First-principles data

RbKZnGe (Amm2), neutral Ge vacancy (site 1 of 2), 32-atom cell
functional: PBEsol
remark: doubtful: the moment doesn't fit the electron count, so bands are partly filled on this k-mesh
calculated HOMO-LUMO gap: 0.000 eV

Au3Pt (R-3m, #166), (11-20) facet, 4.3 Å thick film
functional: HSE06
calculated E_gap: 0.00 eV

BiCdS2Cl (C2/m, #12), (110) facet, 11.3 Å thick film
functional: PBEsol
surface energy γ: 0.34 J/m²

AlCuEr (P-62m, #189)
functional: LDA+U
density of states within about 0.2 eV of the Fermi energy: 0.603 states/eV per atom
spin polarization near EF: -3.25 %
maximum site-projected spin moment: 2.950 Bohr magnetons
experimental value: ordered moment = 6.7 μB (for Er, neutron diffraction)

ZrMnCu2S4 (Fmm2, #42), zinc-on-copper substitution (ZnCu), on 1 of 8 sublattice sites
functional: r²SCAN
remark: doubtful
net spin magnetization integrated over the cell: 0.000 Bohr magnetons
maximum site-projected spin moment: 4.145 Bohr magnetons

HfScGe4 (Amm2, #38), (010) facet, 7.6 Å thick film
functional: HSE06
density of states within about 0.2 eV of the Fermi energy: 0.517 states/eV per atom

Pd2PtSc5 (Fmmm, #69), neutral palladium monovacancy (VPd), calculated in a cell of 32 atoms
functional: SOGGA11
density of states within about 0.4 eV of the Fermi energy: 1.133 states/eV per atom

V2Mo2S7Te (P3m1, #156)
functional: r²SCAN+D3(BJ)
density of states within about 0.4 eV of the Fermi energy: 0.222 states/eV per atom
spin polarization near EF: -37.50 %
maximum site-projected spin moment: 0.976 Bohr magnetons

Ga3AlAs4 (Fmm2)
functional: r²SCAN+rVV10
average volume per atom: 22.6 Å^3/atom

AuSbS2 (P-1), neutral S vacancy (site 1 of 2), 32-atom cell, from the pure elements
functional: r²SCAN+D3(BJ)
formation enthalpy: 1.59 eV

Al3GaB2P6 (C2, #5), neutral aluminum monovacancy (VAl) (site 1 of 3), supercell size: 36 atoms, reference: pure elements
functional: PBEsol
formation enthalpy: 3.03 eV

HgLiK2F6 (Fm-3m, #225)
functional: LDA
average volume per atom: 13.5 Å^3/atom

In2PSb (P-1), Ge substituting for P (6-fold site), 1 in 9
functional: OFR2
remark: doubtful: it includes the strain energy of another functional's geometry
substitution energy E_sub: 0.49 eV

SbSeCl (P63mc), sheet, 2 layers
functional: rVV10
cleavage energy Ecl: 0.38 J/m²

GeGa4Se7 (Pc, #7), neutral gallium monovacancy (VGa) (site 1 of 4), calculated in a cell of 48 atoms
functional: HSE06
calculated max. energy gap near EF: 1.532 eV
calculated HOMO-LUMO gap: 0.428 eV
net spin magnetization integrated over the cell: 1 Bohr magnetons
maximum site-projected spin moment: 0.382 Bohr magnetons

Pt9Mn2Hf (P4/mmm, #123)
functional: BLYP
density of states within about 0.4 eV of the Fermi energy: 0.710 states/eV per atom
spin polarization near EF: 27.25 %
maximum site-projected spin moment: 3.738 Bohr magnetons

AlCoGe (P4/nmm, #129), (100) facet, 7.8 Å thick film
functional: r²SCAN
calculated E_gap: 0.00 eV

Mo2VCsO8 (P-3, #147), tungsten-on-molybdenum substitution (W_{Mo}), on 1 of 6 sublattice sites
functional: r²SCAN0
remark: doubtful: the cells may differ in a second way, such as a distortion that only some of them made, so their differences needn't come from the stated change
calculated max. energy gap near EF: 3.715 eV
calculated HOMO-LUMO gap: 3.715 eV

PtFe4 (I4/m, #87), (110) facet, 4.6 Å thick film
functional: PBEsol+DMFT
largest lasting magnetic moment of any d shell in the paramagnetic regime: 2.822 Bohr magnetons
largest instantaneous d-electron local moment: 2.933 Bohr magnetons

Ga4Zn7Ag (P-3m1, #164), neutral silver monovacancy (VAg), supercell size: 48 atoms, reference: pure elements
functional: N12
remark: doubtful: it includes the strain energy of another functional's geometry
formation enthalpy: 0.86 eV

CdCaBaPAs (Cmc21, #36), (100) facet, 8.7 Å thick film
functional: HSE06
calculated E_gap: 1.33 eV

AlZn2La3 (P4/mmm, #123), (110) facet, 13.0 Å thick film
functional: optB88-vdW
remark: doubtful: it includes the strain energy of another functional's geometry
surface energy γ: 0.92 J/m²

Ta3B2 (P4/mbm, #127), (101) facet, 7.2 Å thick film
functional: HSE12s
calculated E_gap: 0.00 eV

La6AsP2Se3 (C2/m), neutral As interstitial, 36-atom cell, from the pure elements
functional: BEEF-vdW
remark: doubtful: it includes the strain energy of another functional's geometry
formation enthalpy: 1.99 eV

NbCrCN (R3m, #160)
functional: r²SCAN
C12: 153.1 GPa
C13: 159.0 GPa
C33: 417.6 GPa
C44: 156.3 GPa
maximum site-projected spin moment: 2.251 Bohr magnetons
VRH Poisson's ratio: 0.242

Pt5Se2S2 (Pc)
functional: PBEsol
formation energy from the elements: -0.35 eV atom⁻¹

Pt2Co (I4/mmm, #139), (100) facet, 6.7 Å thick film
functional: EAM (force field)
surface energy γ: 2.62 J/m²

Pt2SnSe6, 2D sheet
functional: revTPSS
EA: 4.23 eV

AuAg3Se2 (R32, #155), lead-on-silver substitution (PbAg), on 1 of 12 sublattice sites
functional: PBEsol+D3
remark: doubtful: it includes the strain energy of another functional's geometry
substitution energy E_sub: 0.24 eV

Co5Ta4 (I4/mmm, #139), (100) facet, 16.0 Å thick film
functional: r²SCAN
work function Φ: 3.99 eV

ZnSiO3 (zinc metasilicate) (Pnc2, #30), (010) facet, 7.2 Å thick film
functional: HISS
EA: 2.79 eV

Y4P2TeSe (C2/m, #12)
functional: PET-MAD-S 1.6 (machine-learned potential)
G_VRH: 42.33 GPa
E_Hill: 104.5 GPa
maximum phonon frequency at Γ (simulation cell): 306.0 cm^-1
ΔH_mix relative to Y2PTe (P63/mmc) and Y2PSe (P63/mmc): 10.70 meV/atom
VRH Poisson's ratio: 0.234
isotropic aggregate VP: 4.863 km s⁻¹